First-principles data

| formula | space group | system | experiment | method | remark | result |
|---|---|---|---|---|---|---|
| HfSeTe | P3m1 | under biaxial strain of +3% in the (0001) plane | - | HSE06+D3(BJ) | - | computed smallest direct gap 1.402 eV; energy relative to the unstrained cell 16.12 meV/atom; mean in-plane stress, positive in tension 3.325 GPa |
| zinc-blende ZnSe | F-43m | -2% biaxial strain in the (110) plane | unstrained ZnSe (F-43m): volume 22.55 Å³/atom (diffraction) | PET-MAD-S 1.6 (machine-learned potential) | - | volume 22.1 Å³/atom |
| Ge5SnS5Te | P3m1 | -3.6% (0001) biaxial strain, out-of-plane dimension fixed | - | r2SCAN+rVV10 | doubtful: it relaxed to a cell whose proportions differ from the given one's by over 8%; without LO-TO splitting | highest zone-center phonon 355 cm-1 |
| CdZn5S4Se2 | P3m1 | at 2 GPa | - | HSE06 hybrid DFT | - | computed band gap 2.59 eV |
| ZnZr3N | Pmmm | - | - | HSE06 hybrid DFT | - | lowest optical phonon at the zone centre (negative if imaginary) 101.4 cm⁻¹ |
| KNi2Se2 | I4/mmm | pressure: 12 GPa | - | r2SCAN meta-GGA | - | resistivity times mean free path, ρλ (along c) 25.52 10⁻¹⁶ Ω m² |
| Hf2VAu | P4/mmm | - | - | DFT (PBEsol) | - | formation energy -0.24 eV/atom |
| HfTiN2O | I4mm | under biaxial strain of +1.6% in the (110) plane | - | GLLB-SC | - | computed band gap 2.31 eV |
| Cu2Sb-type MnAlGe | P4/nmm | pressure: 10 GPa | MnAlGe (P4/nmm) at ambient pressure: volume 15.15 Å³/atom (diffraction) | r2SCAN meta-GGA | - | volume 13.8 Å³/atom |
| CaYIr2Ga | Imm2 | - | - | DFT (PBEsol) | - | lowest optical phonon at the zone centre (negative if imaginary) 90.19 cm⁻¹ |
| KZnHgGaSe4 | I-4 | - | - | TASK | - | electron effective mass 0.22 m_e |
| PdPtNi2GeSi | P4mm | -0.8% uniaxial deformation along [110] | - | r2SCAN+rVV10 | - | volume 12.9 Å³/atom |